SrMgPCl [P3m1] by LDA (VWN) → effective mass of electrons 0.56 m₀
CrNi2 [P63/mmc] by LDA (remark: doubtful) → net magnetic moment μ 0.00 Bohr magnetons per atom
Fr2SnCl4 [I4/mmm] by PBEsol → enthalpy of formation -1.59 eV atom⁻¹
OSn4 [Pm-3m] by PBEsol → enthalpy of formation -0.33 eV atom⁻¹
Cd3Zn3S5Se [P3m1] by PBEsol (remark: without LO-TO splitting) → highest-frequency Γ mode without LO–TO splitting 334 cm⁻¹
VNi5 [F-43m], on the lattice of ZrNi5 by r²SCAN+rVV10 → density of states within about 0.2 eV of the Fermi energy 0.896 states/eV per atom
Cu2S3Sn [Imm2], at a pressure of 6 GPa by r2SCAN (remark: without LO-TO splitting) → highest-frequency Γ mode without LO–TO splitting 382 cm⁻¹
TiPd2Cd [P4/mmm] by PBEsol (remark: without LO-TO splitting) → highest-frequency Γ mode without LO–TO splitting 226 cm⁻¹
AgCu2 [Cmcm], fixed Cu2In cell by vdW-DF3-opt1 → computed energy gap 0.00 eV
ordered In0.2Al0.8N [I-4] by r2SCAN (remark: doubtful) → harmonic mean of the directional hole effective masses 0.656 m₀
CaMgTe2 [R-3m] by r2SCAN → cell parameter a 4.355 Å, c 21.43 Å, theoretical density 4.522 g/cm3, average nearest-neighbor distance 3.045 Å
Be6S5O [P31m], +1.6% biaxial strain in the (0001) plane by HSE06 → computed lowest direct bandgap 4.980 eV
Ga2Mg2S2Se3 [P-3m1] by LDA → effective mass of electrons 0.13 m₀
CoO [R3m] by HSE06 (remark: doubtful) → computed energy gap 2.23 eV
MoS2Se4Sn2 [P-3m1] by rVV10 → elastic stiffness coefficient c44 8.37 GPa, Poisson's ratio (Voigt–Reuss–Hill average) 0.295
Cd2HfZn3 [P4/mmm], fixed Mg2HfZn3 cell by WC → density of states within about 0.2 eV of the Fermi energy 0.311 states/eV per atom
Ba3In2O6 [I4/mmm] by MACE-MPA-0 (machine-learned potential) → enthalpy of formation -2.27 eV atom⁻¹
Ca2PtSe [R-3m] by mBJ (remark: doubtful) → harmonic mean of the directional hole effective masses 0.432 m₀
Au2S2SeSn [Cmc21] by r2SCAN → theoretical density 6.629 g/cm3, average nearest-neighbor distance 2.363 Å, b 8.099 Å, c 6.684 Å, average Au-site bond length (4 nearest neighbors) 2.824 Å
RbS2Y [P63/mmc] by r2SCAN → atomic volume 27.4 A^3/atom; vs expt.: RbS2Y (R-3m): volume = 26.95 Å³/atom (302 K, diffraction)
Ag2B2Te3Se [C2] by HSE06 → average distance from Te to its 2 nearest neighbors 2.295 Å
ordered W0.5Mo0.5S1.75Se0.25 [P3m1], under biaxial strain of +0.75% in the (0001) plane by r²SCAN+D3(BJ) → softest optical mode frequency at q = 0 (negative if unstable) 17.89 cm⁻¹
InAl2NP2 [I-4m2] by PBEsol → atomic volume 17.6 A^3/atom
AgGaO8Se2 [C2/m] by r2SCAN → atomic volume 13.3 A^3/atom